DFT results

When K2SiF6 (Fm-3m) is measured, the optical gap is 9.6 eV (powder, 7.3 K, exciton peak in synchrotron VUV luminescence excitation spectrum). We ran r2SCAN0 on potassium fluorosilicate in No. 164 and found that its calculated band-gap energy is 11.51 eV. We ran r2SCAN meta-GGA on B<sub>4</sub>C<sub>2</sub>Th in No. 139 and found that its calculated band-gap energy is 0.00 eV. Experiment gives As3Cr3K2 (P-6m2) a band gap of 0 eV (a metal, no gap). When As<sub>3</sub>Cr<sub>3</sub>K<sub>2</sub> in No. 38 (nonmagnetic calculation) is calculated with r2SCAN meta-GGA, the calculated band-gap energy is 0.00 eV. We ran r2SCAN meta-GGA on CuPbPd in No. 63 and found that its calculated band-gap energy is 0.00 eV. We ran HSE06 hybrid DFT on B<sub>2</sub>BeCCa in No. 62 and found that its calculated band-gap energy is 0.17 eV. As measured, As2BaZn2 (I4/mmm) has a band gap of 0.23 eV (tetragonal ThCr2Si2-type (beta), ceramic, four-probe dc conductivity). We ran HSE06 hybrid DFT on β-As<sub>2</sub>BaZn<sub>2</sub> and found that its calculated band-gap energy is 0.33 eV. We ran r2SCAN+U+rVV10 on Cl<sub>6</sub>MoW in No. 5 and found that its calculated band-gap energy is 3.24 eV. We ran r2SCAN+rVV10 on Ge<sub>4</sub>Se<sub>3</sub>Te in No. 6 and found that its calculated band-gap energy is 0.18 eV. We ran r2SCAN meta-GGA on B<sub>2</sub>FLi<sub>3</sub>O<sub>4</sub> in No. 4 and found that its calculated band-gap energy is 6.12 eV. When NaZnAs in F-43m is calculated with HSE06 hybrid DFT, the calculated band-gap energy is 0.77 eV. We ran r2SCAN+rVV10 on FeGaGe in No. 129 and found that its calculated band-gap energy is 0.00 eV. When F<sub>2</sub>K<sub>2</sub>ORb<sub>2</sub> in No. 65 is calculated with HSE06 hybrid DFT, the calculated band-gap energy is 2.16 eV. When Co<sub>4</sub>Fe<sub>2</sub>MnTi in No. 139 is calculated with r2SCAN meta-GGA, the calculated band-gap energy is 0.00 eV. Measurements on SbSe2Tl (monoclinic, P21) find a band gap of 0.82 eV (single crystal). We ran r2SCAN meta-GGA on SbSe<sub>2</sub>Tl in No. 166 and found that its calculated band-gap energy is 0.06 eV. We ran HSE06 hybrid DFT on CdMg<sub>4</sub>S<sub>5</sub> in No. 166 and found that its calculated band-gap energy is 2.96 eV. When F<sub>3</sub>RbV in No. 194 is calculated with r2SCAN meta-GGA, the calculated band-gap energy is 2.42 eV. We ran HSE06 hybrid DFT on FeNiS<sub>4</sub> in No. 14 and found that its calculated band-gap energy is 2.42 eV. When As<sub>2</sub>NiSc in No. 164 is calculated with r2SCAN meta-GGA, the calculated band-gap energy is 0.00 eV. We ran DFT (PBE) on Cr<sub>4</sub>GeSeV<sub>2</sub> in No. 47 (nonmagnetic calculation) and found that its calculated band-gap energy is 0.00 eV. When BeFeSiTi in No. 216 is calculated with r2SCAN meta-GGA, the calculated band-gap energy is 1.10 eV. We ran HSE06 hybrid DFT on BaReO4Cl in I-4 and found that its calculated band-gap energy is 4.88 eV. When LiRhTe<sub>2</sub> in No. 164 is calculated with HSE06 hybrid DFT, the calculated band-gap energy is 0.00 eV. We ran r2SCANh on Co<sub>2</sub>CuNaO<sub>4</sub> in No. 164 and found that its calculated band-gap energy is 2.24 eV. We ran DFT (PBE) on Mg<sub>3</sub>O<sub>6</sub>Sb in No. 146 and found that its calculated band-gap energy is 0.00 eV.